Within r2SCAN+rVV10, CoMn3Te4 in I-42m is found to have a ρ_calc of 5.15 g cm⁻³, a ΔE vs. competing phases of 72 meV/atom and an E_coh of 3.55 eV atom⁻¹. CuGaGeS4 in #82 was studied in DFT-r2SCAN, where its ρ_calc equals 3.93 g cm⁻³, its ΔE vs. competing phases equals 2 meV/atom and its E_coh equals 3.78 eV atom⁻¹. In experiments on CuGaGeS4 (tetragonal), the density is 3.88 g/cm³ (calculated from lattice parameters, X-ray). Within DFT-r2SCAN, GdScMg6 in #225 is found to have a volume of 24.3 Å3/atom. Within DFT-r2SCAN, YbPt2 in #227 is found to have a ρ_calc of 16.93 g cm⁻³, a ΔE vs. competing phases of -122 meV/atom, an E_coh of 5.59 eV atom⁻¹ and a total DOS at the Fermi energy of 1.18 per eV per atom. CsFeGeO4 in #8 was studied in DFT-PBE, where its ρ_calc equals 3.84 g cm⁻³ and its E_coh equals 4.68 eV atom⁻¹. (SF3)(AsF6) in #173 was studied in r2SCAN+D4, where its net spin moment equals 0.00 μB/atom. BF3 in #176 was studied in DFT-HSE06, where its calculated Eg (direct) equals 11.07 eV. Within DFT-r2SCAN, NiTe3 in #164 (ISPIN = 1) is found to have a volume of 24.7 Å3/atom. Within DFT-r2SCAN, NaAlC4 in #134 is found to have an ion-clamped dielectric constant (r²SCAN) of 2.90. Within DFT-r2SCAN, BiCuS2 in #62 is found to have a net spin moment of 0.00 μB/atom. AuSeBr in #14 was studied in r2SCAN+D4, where its ρ_calc equals 6.91 g cm⁻³ and its ΔE vs. competing phases equals 28 meV/atom. Within DFT-r2SCAN, CsCl-type CaHg in #221 is found to have a volume of 26.5 Å3/atom. V5W2Re in P4/mmm was studied in DFT-r2SCAN, where its enthalpy of formation equals -0.18 eV atom⁻¹. Mo2O4F in #15 was studied in r2SCAN+U, where its maximum local magnetic moment equals 1.69 μB, its saturation magnetization equals 0.00 T and its FM stabilisation energy against the most favourable competing order equals -18 meV per magnetic atom. PbBiO2Br in #107 was studied in r2SCAN+rVV10, where its volume equals 20.2 Å3/atom. ordered KCd0.5Zn0.5P in #72 was studied in evGW0, where its calculated band-gap energy equals 1.55 eV. Within DD-r2SCANH with spin-orbit coupling, ordered BSe0.25S0.75 in #166 is found to have a calculated band-gap energy of 3.54 eV. VOF in #198 was studied in DFT-PBE, where its net spin moment equals 0.67 μB/atom. Within DFT-r2SCAN, hexagonal Li2O2 is found to have an O2 release energy of 0.33 eV per molecule and a mass of O2 liberated in step 1 per unit mass of starting material of 34.9 %. Within DFT-r2SCAN, ordered Mg0.75Cd0.25S in #215 is found to have an enthalpy of formation of -1.44 eV atom⁻¹. Within DFT-r2SCAN, Th3Fe4Ge4 in #139 is found to have a calculated band-gap energy of 0.00 eV. SmRh3B2 in #191 was studied in DFT-r2SCAN, where its ρ_calc equals 10.01 g cm⁻³, its ΔE vs. competing phases equals 7 meV/atom and its total DOS at the Fermi energy equals 0.38 per eV per atom. ordered W0.5Mo0.5Te2 in #51 was studied in r2SCAN+rVV10, where its enthalpy of formation equals -0.20 eV atom⁻¹. Within DFT-HSE06, PbWO4 in Cmc21 is found to have a volume of 14.0 Å3/atom. In experiments on PbWO4 (I41/a), the volume is 14.89 Å³/atom (diffraction). Zn2AlCr3Te8 in #166 was studied in DFT-r2SCAN, where its volume equals 26.7 Å3/atom. Within DFT-r2SCAN, spinel Cu2GeO4 in #141 is found to have an enthalpy of formation of -1.18 eV atom⁻¹. Within DFT-r2SCAN, MnFeO3 in #9 is found to have a volume of 10.0 Å3/atom. NiZr2S4 in #8 was studied in DFT-r2SCAN, where its ρ_calc equals 4.53 g cm⁻³, its ΔE vs. competing phases equals -18 meV/atom and its E_coh equals 5.55 eV atom⁻¹. Within DFT-r2SCAN, CsAuS in #63 is found to have an ion-clamped dielectric constant (r²SCAN) of 4.10. Within DFT-PBE, Heusler Ni2ZnGe is found to have a net spin moment of 0.00 μB/atom. Within DFT-r2SCAN, CsMnFe2F9 in #65 is found to have a volume of 14.9 Å3/atom. LaPdZn in P-62m was studied in DFT-r2SCAN, where its volume equals 21.8 Å3/atom.